First-principles data

Mg2CdBeS4 (Pmn21), Ag on Cd's site by r2SCAN+rVV10, against HSE06's band edges => acceptor level position above E_v 1.44 eV, ionization energy of the deepest defect level, measured from the nearer band edge 1.44 eV, acceptor-related photoluminescence band maximum ħω_max 2.15 eV, defect capture barrier E_b (classical) 3.19 eV
BaSrLuH7 (C2/c) by r2SCAN meta-GGA => E_form -0.58 eV atom⁻¹
Bi2Cu4O5 (C2) by HSE06 hybrid DFT => calculated energy gap 1.65 eV
BiAs₃O₆ (Pnma) by r2SCAN+rVV10 => magnetic moment per atom 0.00 Bohr magnetons per atom
BaBi₄Ti₄O₁₅ (barium bismuth titanate) (Cmc2₁) by r2SCAN meta-GGA => ρ_calc 7.45 g/cm^3, formation energy ΔE_cp relative to the most competing phases 13 meV/atom, E_coh 5.53 eV atom⁻¹ [experimental value: BaBi4Ti4O15 (bismuth layer structure): density 7.473 g/cm³ (theoretical (X-ray) density)]
Ca₈In₂O₁₁ (Cmcm) by r2SCAN meta-GGA => E_form -2.87 eV atom⁻¹
CsHfReN₄ (R-3m) by r2SCAN meta-GGA => E_form -0.80 eV atom⁻¹
Ca2HgCdMo4O16 (P-4) by HSE06 hybrid DFT => calculated E_g^SOC 3.45 eV
MnIr₅ (P2/m) by r2SCAN meta-GGA => average volume per atom 14.1 A^3/atom
SnSe (tin selenide) (R3m) by HSE06 hybrid DFT => calculated energy gap 0.19 eV [experimental value: SnSe (orthorhombic GeS type, Pnma): band gap 0.9 eV]
KB3SeO7 (P21/c) by HSE06 hybrid DFT => magnetic moment per atom 0.00 Bohr magnetons per atom
Ba2AgNb3O10 (I-4m2) by HSE06 hybrid DFT => calculated lowest direct bandgap 2.42 eV, calculated E_g^SOC 2.29 eV
diopside (calcium magnesium metasilicate) by r2SCAN meta-GGA => G 74 GPa, tensile modulus 182 GPa [experimental value: shear modulus 73 GPa (powder, ultrasonic interferometry), Young's modulus 165 GPa (diopside, polycrystal, quasi-isotropic average)]
SbO(PO₄) (C2/c) by r2SCAN+rVV10 => E_form -1.99 eV atom⁻¹
CuTe2 (P-3m1) by r2SCAN+rVV10 => magnetic moment per atom 0.00 Bohr magnetons per atom
LiSr₂SiCl (P6₃/mmc) by r2SCAN+rVV10 => K_0 31 GPa
AgZn₂AlS₄(102) surface (I-42m), slab: large by the study of adsorption in HSE06 (starting from r2SCAN's structures) => CO adsorption energy (HSE06) -0.50 eV
Chevrel-phase MgMo₃Se₄ (P-1) by r2SCAN+rVV10 => K_0 73 GPa
Li₂HgGeO₄ (I-42m) by HSE06 hybrid DFT => magnetic moment per atom 0.00 Bohr magnetons per atom
Cs6AlSb3 (P21/m) by r2SCAN+rVV10 => E_form -0.64 eV atom⁻¹
NaGaTe₂ (I4/mcm) by r2SCAN+rVV10 => G 11 GPa, tensile modulus 28 GPa
Ge₂Si(100) surface (I4/mmm) by r2SCAN meta-GGA => IP 4.84 eV
SmRu₂Si₂ (I4/mmm) by r2SCAN meta-GGA => G 88 GPa, tensile modulus 221 GPa
SrAu2S2 (I41/amd) by r2SCAN+rVV10 => G 15 GPa, tensile modulus 41 GPa